Calculated properties

Calculations on sodium bismuth sulfide in C2/m with r2SCAN+rVV10 yield a mean atomic volume of 23 Å3/atom.

With r2SCAN+rVV10, we obtain for NiTh₂La in Pnma a ρ of 10.02 g/cc, an E_compound − E_competing phases of 46 meV per atom, a crystal binding energy relative to isolated atoms of 5.62 eV/atom and a total DOS at the Fermi energy of 1.15 per eV per atom.

Calculations on BeMgSi₂N₄ in I4̄ with hybrid DFT (HSE06) yield a calculated smallest direct gap of 4.83 eV.

Calculations on lanthanum oxide in C2/m with DFT (r2SCAN) yield a net magnetic moment μ of 0.0 μ_B/atom.

Calculations on a ZrMg₂PbO₆(101̄7) slab in R3̄ with DFT (r2SCAN) yield an E_surf of 1.3 J/m².

With DFT (r2SCAN), we obtain for an In₆PtPd₄Ni₁₃N₄(001) slab in P4/mmm (spin-restricted) an E_surf of 1.3 J/m².

Calculations on CdBON in R-3c with DFT (r2SCAN) yield a bulk modulus K of 129 GPa.

With DFT (r2SCAN), we obtain for Ga₇Ni₂₄Fe in Pm3̄m a calculated bandgap of 0.0 eV.

Calculations on Hf₁₁Sc₃C₁₃ in R3̄m with DFT (r2SCAN) yield a G-modulus of 160 GPa and a modulus of elasticity in tension of 381 GPa.

With r2SCAN+rVV10, we obtain for Sn₁₀Sr₇As₁₂ in P2/m a bulk modulus K of 47 GPa.

Calculations on the (110) surface of LiGa2PN4 in I-4 with DFT (r2SCAN) yield an E_surf of 2.0 J/m².

With r2SCAN+rVV10, we obtain for MgCs₂GeTe₄ in Fddd a mean atomic volume of 42 Å3/atom.

Calculations on the (0001) surface of Dy2O3 in P-3m1 with band alignment in G0W0 (on r2SCAN's bands) (remark: about 0.6 eV less on a face of like energy; 4f levels left out) yield a G0W0 ionization potential of the most stable surface of 7.67 eV and a G0W0 electron affinity of the most stable surface of 1.27 eV.

With DFT (r2SCAN), we obtain for Ba4GeO3 in Cmcm a ρ of 5.73 g/cc, a crystal binding energy relative to isolated atoms of 4.79 eV/atom and a total DOS at the Fermi energy of 0.04 per eV per atom.

Calculations on an Al₆Fe₂Zr₃Sc(101̄1) slab in R3m with DFT (r2SCAN) yield an E_surf of 1.8 J/m².

Calculations on Zn16SiTe15 in I-43m with r2SCANh yield a formation energy per atom of -0.5 eV/atom.

With DFT (LDA), we obtain for InAu₂IrZr₂ in Amm2 a mean atomic volume of 18 Å3/atom.

With r2SCAN+rVV10, we obtain for a ZrSc₅N₄(101̄8) slab in P6₃/mmc a work function of 3.5 eV.

Calculations on Zn₂Rh₂Ba in I4/mmm with DFT (r2SCAN) yield a bulk modulus K of 88 GPa.

Calculations on MgZnO2 in Imma with hybrid DFT (HSE06) yield a calculated smallest direct gap of 4.80 eV, a ρ of 5.30 g/cc and an E_compound − E_competing phases of 61 meV per atom. In experiments on MgZnO2 (alloy, P63mc), the band gap is 4.5 eV (film).

Calculations on the V_Fe⁰ defect in L21 AlTaFe₂ with DFT (r2SCAN) yield a change in total cell magnetization due to one vacancy of 1.25 μB.

Calculations on ordered Mg₀.₅Zn₀.₅Se₂ in P2₁/c with DFT (r2SCAN) yield a mean atomic volume of 22 Å3/atom.

Calculations on Mg₃W₂O₁₀ in C2/c with r2SCAN+U yield a bulk modulus K of 119 GPa.

Calculations on Ir₂Co₈Mn₅Si₅ in I4/m with DFT (r2SCAN) yield a mean atomic volume of 11 Å3/atom.